At the r2SCAN, of the electrons alone, at long wavelengths level, the cerium zirconium oxide CeZr2O6 (Pca21) shows an index of refraction of 2.379 and a n_max − n_min of 0.057.

At the r2SCAN+D4 level, niobium(IV) bromide (NbBr4) (C2/m) shows a net magnetization of 0.00 μB/atom.

According to r2SCAN+rVV10, Cu3GaTe2I2 (P-4m2) has a net magnetization of 0.00 μB/atom.

At the r2SCAN level, cesium hexafluoroniobate(V) (CsNbF6) (R-3) shows a volume per atom of 18.1 Å³ per atom. In experiments on CsNbF6 (R-3), the volume is 18.22 Å³/atom (diffraction).

According to PBEsol, NaHgBi intermetallic (F-43m) has a phonon-limited electrical resistivity at 300 K in the lowest-resistivity direction of 19.22 μΩ-cm, a ρ_max/ρ_min over crystal directions of 1.00, a resistivity due to phonon scattering at 77 K, calculated with Ziman's formula of 4.24 μΩ-cm, a phonon-limited TCR at 300 K of 0.34 % per K, a Drude relaxation time at 300 K of 29.0 fs and a DFT-PBEsol intraband plasma frequency of 2.96 eV.

According to r2SCAN, of the electrons alone, at long wavelengths, the thallium palladium sulfide TlPd2S3 (R-3m) has a n_max − n_min of 0.516 and an index of refraction of 3.670.

According to r2SCAN+rVV10, TlAsS2 (Cc) has a volume per atom of 26.3 Å³ per atom. In experiments on TlAsS2 (P21/c), the volume is 25.86 Å³/atom (diffraction).

According to r2SCAN, Ba2TiPoO6 (Fm-3m) has a m_h* along the heaviest direction of 0.43 m_e, a splitting between the top two valence bands at the VBM of 1.59 eV, a minimum CB to CB+1 separation ΔE_min around the CBM of 0.10 eV and a minimum splitting between the top two valence bands near the VBM of 1.42 eV.

According to G0W0@r2SCAN, the gallium aluminum selenide Ga3AlSe4 (P3m1) (start: r²SCAN) has a smallest direct energy gap from single-shot GW with r²SCAN orbitals and eigenvalues of 2.24 eV and a difference between the direct and fundamental band gaps (G0W0 from r2SCAN) of 0.05 eV.

At the r2SCAN+rVV10 level, the mercury cadmium sulfide HgCd3S4 (C2/m) shows a D_calc of 5.86 g/cm^3 and an E_coh per atom of 2.66 eV/atom.

According to HSE06, on the structure from r2SCAN, the bismuth mercury beryllium fluoride BiHg2BeF7 (P1) has an ε_∞ (HSE06) of 3.08.

At the DD-RSH-CAM with spin-orbit coupling level, TlIn3Br4 (Amm2) shows a calculated lowest direct band-to-band transition energy minus band gap in DD-RSH-CAM of 0.16 eV.